Computed values

Formula & Space group & Case & Functional & Calculated band gap [eV] & measured \\
\hline
IrSr2 & Fm-3m & - & LAK & 0.0 & - \\
GaZrSc & P4/nmm & - & HISS & 0.0 & - \\
AgCNS & C2/c & - & HSE06 & 3.5 & AgCNS (C2/c): band gap 3.4 eV (powder, nanostructure, diffuse reflectance) \\
Al3Si & Pm-3m & - & r2SCAN & 0.0 & - \\
H4PbNCl3 & R3 & +3.38% shear strain between [1-100] and [0001] & DD-RSH-CAM & 4.5 & - \\
In3GaBAs5 & Cm & - & HSE06 & 0.6 & - \\
lanthanum oxyselenide & I4/mmm & +0.5% isotropic strain within the (001) plane & DD-RSH-CAM & 3.8 & - \\
A15 V3Ge & Pm-3n & under uniaxial strain of -1.5% in the [001] direction, other dimensions fixed & HSE06 & 0.0 & unstrained V3Ge (Pm-3n): band gap 0 eV (a metal, no gap) \\
Pd5YSi & P4/mmm & - & WC & 0.0 & - \\
GaSc5N6 & Cm & - & DD-r²SCANH & 4.2 & - \\
Al3PtNb2 & P6_3/mmc & using the Nb2NiAl3 cell parameters & HSE06 & 0.0 & - \\
Cu3MgPd2 & P4/mmm & using the Pd2AgCu3 cell parameters & BEEF-vdW & 0.0 & - \\
ZnMg3Se4 & R-3m & at a pressure of 5 GPa & mBEEF & 1.5 & - \\
SnZnNa2Cl6 & R3 & - & r2SCAN & 3.2 & - \\
Cd2OTe & I-42d & (001) plane strained biaxially by +3%, remaining dimensions unchanged & LDA & 0.0 & - \\
Mg6SSe2Te3 & Pm & - & r²SCAN-L & 2.4 & - \\
BeCd2O3 & Imm2 & - & vdW-DF3-opt2 & 0.4 & - \\
SnZnTi2 & I-4m2 & - & LDA & 0.0 & - \\
TiMo2Si3 & Amm2 & under uniaxial strain of +1.5% in the [010] direction, other dimensions fixed & HSE06 & 0.0 & - \\
AlNiPtTi & F-43m & - & LDA & 0.0 & - \\
rock-salt cadmium sulfide & - & - & r2SCAN & 0.7 & CdS (wurtzite, P63mc): band gap 2.5 eV (bulk) \\
PbFCl-type lanthanum fluorosulfide & - & - & B1WC & 2.4 & band gap 2.8 eV (optical absorption edge) \\
AlMo3Nb2 & R-3m & - & vdW-DF3-opt2 & 0.0 & - \\
Al4NP2Sb & P-4m2 & (110) plane strained biaxially by +1.6%, remaining dimensions unchanged & HSE06 & 0.8 & - \\